Computed values

Formula, Space group, System, expt., Method, Result
ordered LuSe0.8S0.2, I4/mmm, ε_biax = -1% in the (001) plane, -, DFT (r2SCAN), lattice parameter a 3.855 Å; c lattice constant 28.76 Å; ρ 9.499 g/cm^3; mean NN distance 2.705 Å; shortest Lu nearest-neighbour distance 2.564 Å; maximum first-shell bond length around lutetium 3.126 Å
Al8N4AsP3, Cm, +0.75% uniaxial strain parallel to [010], -, hybrid DFT (HSE06), lattice parameter a 11.07 Å; unit-cell edge length b 6.915 Å; c lattice constant 8.307 Å; ρ 3.078 g/cm^3; mean NN distance 2.019 Å; shortest N nearest-neighbour distance 1.903 Å
CdGa4Bi4Se, R3m, 2 GPa, -, DFT (r2SCAN), lattice parameter a 4.410 Å; c lattice constant 53.78 Å; ρ 7.185 g/cm^3; mean NN distance 2.649 Å; shortest Se nearest-neighbour distance 2.438 Å; maximum first-shell bond length around selenium 2.701 Å
PbTi3O7, P2_1/m, -1% uniaxial strain parallel to [100], "unstrained PbTi3O7 (monoclinic, P21/m): density = 5790 kg/m³, or 5.79 g/cm³", DFT (r2SCAN), lattice parameter a 6.545 Å; unit-cell edge length b 3.825 Å; c lattice constant 10.79 Å; ρ 5.746 g/cm^3; mean NN distance 1.913 Å; shortest O nearest-neighbour distance 1.766 Å
NbRu5CoAl5, I-4m2, -, -, DFT (r2SCAN), lattice parameter a 4.238 Å; c lattice constant 17.93 Å; ρ 8.168 g/cm^3; mean NN distance 2.575 Å; shortest Al nearest-neighbour distance 2.550 Å; maximum first-shell bond length around aluminum 3.064 Å
Co2PtNi, Pmma, 4 GPa, -, DFT (PBEsol), lattice parameter a 3.608 Å; unit-cell edge length b 3.553 Å; c lattice constant 7.158 Å; ρ 13.45 g/cm^3; mean NN distance 2.459 Å; shortest Ni nearest-neighbour distance 2.520 Å
Ba5V5O14, P-3m1, -, "a = 5.78, c = 11.897 Å (powder, Guinier XRD)", DFT (r2SCAN), lattice parameter a 5.772 Å; c lattice constant 12.04 Å; ρ 5.570 g/cm^3; mean NN distance 2.037 Å; shortest O nearest-neighbour distance 1.701 Å; maximum first-shell bond length around oxygen 2.006 Å
SiHBr3, P6_3, 4 GPa, -, HSE06+D3, lattice parameter a 6.734 Å; c lattice constant 5.969 Å; ρ 3.809 g/cm^3; mean NN distance 1.891 Å; shortest Si nearest-neighbour distance 1.455 Å; maximum first-shell bond length around silicon 1.455 Å
SrAuZn2Ga, I4mm, -, -, DFT (r2SCAN), lattice parameter a 4.407 Å; c lattice constant 10.67 Å; ρ 7.774 g/cm^3; mean NN distance 2.720 Å
Ti2SnSe6, P-31m, 1 GPa, -, r²SCAN+D3(BJ), lattice parameter a 6.329 Å; c lattice constant 5.920 Å; ρ 5.565 g/cm^3; mean NN distance 2.578 Å; shortest Se nearest-neighbour distance 2.565 Å; maximum first-shell bond length around selenium 2.687 Å
NaLiNb2Se4, P-3m1, -, -, DFT (PBEsol), lattice parameter a 3.497 Å; c lattice constant 14.20 Å; ρ 5.871 g/cm^3; mean NN distance 2.647 Å
V2Mo2Se3Te5, Cm, at 8 GPa, -, r²SCAN+rVV10, lattice parameter a 25.72 Å; unit-cell edge length b 3.370 Å; c lattice constant 5.866 Å; ρ 7.839 g/cm^3; mean NN distance 2.530 Å; average distance from the V site to its 6 nearest neighbors 2.572 Å
VSn3S4Te4, P3m1, -, -, r²SCAN+rVV10, lattice parameter a 3.763 Å; c lattice constant 25.75 Å; ρ 5.499 g/cm^3; mean NN distance 2.684 Å
Ag2SnS2Te, Cmc2_1, +1.5% uniaxial strain parallel to [100], -, hybrid DFT (HSE06), lattice parameter a 12.70 Å; unit-cell edge length b 7.383 Å; c lattice constant 7.085 Å; ρ 5.263 g/cm^3; mean NN distance 2.512 Å; shortest S nearest-neighbour distance 2.381 Å
ZnZr4In5, P4/mmm, -, -, DFT (r2SCAN), lattice parameter a 3.242 Å; c lattice constant 20.37 Å; ρ 7.791 g/cm^3; mean NN distance 3.039 Å
NbCu2, P6/mmm, -, -, DFT (r2SCAN), lattice parameter a 4.264 Å; c lattice constant 2.579 Å; ρ 8.996 g/cm^3; mean NN distance 2.501 Å
NaAu3HfTe4, P-43m, -, -, hybrid DFT (HSE06), lattice parameter a 6.551 Å; ρ 7.695 g/cm^3; mean NN distance 2.771 Å; shortest Te nearest-neighbour distance 2.717 Å; maximum first-shell bond length around tellurium 2.957 Å
WNi7, Fm-3m, -, -, DFT (PBEsol), lattice parameter a 7.057 Å; ρ 11.24 g/cm^3; mean NN distance 2.495 Å; shortest W nearest-neighbour distance 2.495 Å; maximum first-shell bond length around tungsten 2.495 Å
LaNiRhSn2, P4/nmm, ε_biax = -1.5% in the (001) plane, -, DFT (r2SCAN), lattice parameter a 4.386 Å; c lattice constant 10.71 Å; ρ 8.668 g/cm^3; mean NN distance 2.725 Å; shortest Sn nearest-neighbour distance 2.535 Å; maximum first-shell bond length around tin 2.626 Å
orthorhombic SrMoO3, -, ε_biax = +0.8% in the (001) plane, "unstrained SrMoO3 (perovskite, Pm-3m): density = 6.12 g/cm³ (from unit-cell volume)", DFT (r2SCAN), lattice parameter a 5.660 Å; unit-cell edge length b 8.004 Å; c lattice constant 5.576 Å; ρ 6.089 g/cm^3; mean NN distance 2.149 Å; shortest Sr nearest-neighbour distance 2.785 Å
C11H15CuCl2N2O2, P1, 2 GPa, -, r²SCAN+D3(BJ), lattice parameter a 5.622 Å; unit-cell edge length b 5.987 Å; c lattice constant 9.351 Å; ρ 1.971 g/cm^3; mean NN distance 1.200 Å; maximum first-shell bond length around hydrogen 1.096 Å
NaBiTi2O6, R3, ε_biax = +2.4% in the (0001) plane, "unstrained Na0.5Bi0.5TiO3 (alloy, rhombohedral perovskite, R3c): density = 6.01 g/cm³ (ceramic, X-ray density, powder XRD Rietveld)", DFT (r2SCAN), lattice parameter a 5.596 Å; c lattice constant 13.46 Å; ρ 5.784 g/cm^3; mean NN distance 1.988 Å; shortest Bi nearest-neighbour distance 2.289 Å; maximum first-shell bond length around bismuth 2.517 Å
B2CS, I-42d, -, -, hybrid DFT (HSE06), lattice parameter a 4.127 Å; c lattice constant 8.170 Å; ρ 3.136 g/cm^3; mean NN distance 1.719 Å
CuC2N3, Pnma, at 12 GPa, -, DFT (r2SCAN), lattice parameter a 15.15 Å; unit-cell edge length b 3.011 Å; c lattice constant 5.189 Å; ρ 3.637 g/cm^3; mean NN distance 1.299 Å; shortest C nearest-neighbour distance 1.168 Å